DFT results

* TiRuO4 (space group P21/c), [001]–[010] shear strain: +3.38%: PBEsol net magnetic moment 0.08 μB per atom
* Cr2SiO5 (space group Cmc21): PBE+U net magnetic moment 0.75 μB per atom
* LaScMn2O6 (space group P-3m1): LAK net magnetic moment 0.80 μB per atom
* CoPd3 (space group P4/mmm): PBEsol net magnetic moment 0.71 μB per atom [measured: CoPd3 (alloy, Fm-3m): saturation moment per atom = 0.85 μB (magnetic induction)]
* TiVO4 (space group P21/c): LDA net magnetic moment 0.16 μB per atom
* Hf3Ti2Ga3 (space group P63/mcm), +1.6% equibiaxial strain in (0001), other strain components zero: PBEsol net magnetic moment 0.07 μB per atom
* GdYN2 (space group P4/mmm): PBEsol net magnetic moment 1.75 μB per atom
* Mn2BiVO6 (space group Cmcm): r2SCAN net magnetic moment 0.00 μB per atom
* Fe7Si4 (space group P-6m2): PBE net magnetic moment 0.99 μB per atom
* Fe6PtNi (space group P4/mmm), +2% biaxial strain in the (001) plane: PBEsol net magnetic moment 2.13 μB per atom
* Cu2CoSnS4 (space group Fmm2), +2% (001) biaxial strain: PBEsol net magnetic moment 0.00 μB per atom
* AgCoAlF6 (space group P321): r2SCAN net magnetic moment 0.33 μB per atom
* Fe2CoNiB4 (space group Pm), -1.5% (100) biaxial strain: PBEsol net magnetic moment 0.13 μB per atom
* Fe3Pd4Pt (space group I4/mmm), on the lattice of Fe3Co4Pt: LDA net magnetic moment 1.02 μB per atom
* LiTiCo6C2 (space group P4/mmm): PBE net magnetic moment 0.12 μB per atom
* Ca3Cr2O7 (space group Cmc21): PBE+U net magnetic moment 0.00 μB per atom